Compound; Space group; System; Theory; Remark; Result; experiment
NiCu2Sn4; #12; +1% uniaxial strain along [001]; PBEsol; -; "near-Fermi-level density of states (DOS, window half-width ≈ 0.2 eV) 0.361 states/eV per atom; total energy per atom referenced to zero strain 0.653 meV per atom; uniaxial normal stress (compression negative) 0.981 GPa"; -
CsKSn2O3; #5; -; PBEsol+D3; -; calculated energy gap 1.24 eV; -
YPtAuAg; I-4m2; -; PBEsol; -; volume per atom 18.1 Å³/atom; -
Ni6GeAs; #123; on the lattice of Ni6SnAs; N12; -; near-Fermi-level density of states (DOS, window half-width ≈ 0.2 eV) 0.648 states/eV per atom; -
Pd5Ag; #123; -; vdW-DF3-opt1; -; calculated energy gap 0.00 eV; -
TiRhCuGa; #216; -; HSE06; -; "near-Fermi-level density of states (DOS, window half-width ≈ 0.2 eV) 0.606 states/eV per atom; ⟨v_F⟩ 3.890 10⁵ m/s; G_VRH 45.04 GPa; Young's modulus E in the Hill approximation 124.6 GPa; stiffness matrix element C11 200.4 GPa; stiffness matrix element C12 165.9 GPa"; -
ordered Mg0.75Zn0.25O; #25; -1.5% biaxial strain in the (001) plane; r2SCAN; -; "longest Mg bond length in the first coordination shell 2.078 Å; ε_⊥ (normal to the (001) plane) 1.712 %"; -
YGa3N4; #25; -; HSE06; -; calculated direct gap E_g,dir 2.865 eV; -
RhGaS; Pmn21; +2% uniaxial strain along [010]; HSE06; -; volume per atom 16.2 Å³/atom; -
Cd2ZnS3; #36; -; PBEsol; -; "lowest optical-branch frequency at the BZ center (negative for an imaginary mode) 37.75 cm-1; Tr(κ_L)/3 at 300 K 7.933 W/(m·K); κ_l,avg (300 K, no isotope scattering) 8.269 W/(m·K)"; -
LiYSe2; #164; -; PET-OMAD-S+D3(BJ) (machine-learned potential); -; ΔE_f -1.72 eV atom⁻¹; -
Ba3CoN2O; #123; -; HSE06; -; lowest optical-branch frequency at the BZ center (negative for an imaginary mode) 23.46 cm-1; -
Ca2P2O7; C2/m; -; r²SCAN+D3(BJ); without LO-TO splitting; maximum zone-center phonon frequency (no LO-TO splitting) 1115 cm-1; -
BaCaPF; #129; -; PBEsol; -; electron effective mass 1.16 m_e; -
ordered Mg0.2Hg0.8S0.2Te0.8; #44; -3% uniaxial strain along [001], other dimensions held; HSE06; -; "calculated direct gap E_g,dir 0.406 eV; total energy per atom referenced to zero strain 4.920 meV per atom; uniaxial normal stress (compression negative) -1.630 GPa"; -
K7TaO6; R3; -; OFR2; -; ΔE_f -1.67 eV atom⁻¹; -
InGaO3 II; -; -; r²SCAN+D4; -; static dielectric constant κ 11.6; -
ordered Cs0.5Na0.5LiSe; #99; -; PBEsol; without LO-TO splitting; maximum zone-center phonon frequency (no LO-TO splitting) 403 cm-1; -
Pb3S2Se; #71; -; PBEsol; -; bulk modulus B_0 58 GPa; -
MgYScHfO6; #146; -; r²SCAN0; -; volume per atom 12.0 Å³/atom; -
wurtzite InP; #186; -0.8% biaxial strain in the (11-20) plane; LMBJ; -; calculated direct gap E_g,dir 1.628 eV; InP (P63mc): band gap = 1.42 eV (nanostructure, 300 K, photoluminescence)
Sc2O3; R-3; -; r2SCAN; -; volume per atom 12.4 Å³/atom; Sc2O3 (Ia-3): volume = 11.96 Å³/atom (diffraction)
Cu2GaGe3; #115; -; GAM; -; ΔE_f 0.15 eV atom⁻¹; -
Al2B2NAs3; #8; -; PBEsol; -; lowest optical-branch frequency at the BZ center (negative for an imaginary mode) 56.29 cm-1; -
ordered In0.8Ga0.2P0.2Sb0.8; #160; -; r2SCAN; -; "stiffness matrix element C33 95.83 GPa; stiffness matrix element C44 22.63 GPa; Hill-averaged Poisson ratio 0.277; Vickers hardness (empirical model) 3.824 GPa; longitudinal acoustic velocity (polycrystalline average) 3.888 km s⁻¹; S-wave velocity of the polycrystalline material 2.158 km s⁻¹"; -
rhombohedral LaGaO3; #167; +3.6% biaxial strain in the (0001) plane; PBEsol; -; static dielectric constant κ 40.0; unstrained LaGaO3 (orthorhombic perovskite, Pnma): static permittivity = 26
LiO4Cl; I-42m; -; MS2; -; ΔE_f -0.58 eV atom⁻¹; LiO4Cl (Pnma): formation enthalpy = -380.7 kJ/mol (298 K)
ZrV2S5Se; #8; -; r²SCAN+rVV10; -; ΔE_f -1.26 eV atom⁻¹; -
Be2Zn3Se4Te; R3m; -1% biaxial strain in the (11-20) plane; r²SCAN+D4; -; "total energy per atom referenced to zero strain 1.862 meV per atom; mean in-plane stress σ_∥ (positive = tensile) -1.407 GPa"; -
Zn3PCl3; #6; -; HSE06; -; calculated energy gap 2.68 eV; -
Pd2PtIn3; #164; -; PBEsol; -; near-Fermi-level density of states (DOS, window half-width ≈ 0.2 eV) 0.360 states/eV per atom; -
Tl2AsF5; I4mm; -; LDA; -; "average electronic part of the relative permittivity 3.306; orientationally averaged refractive index in the long-wavelength limit 1.818; signed birefringence (n_ε − n_ω) 0.002"; -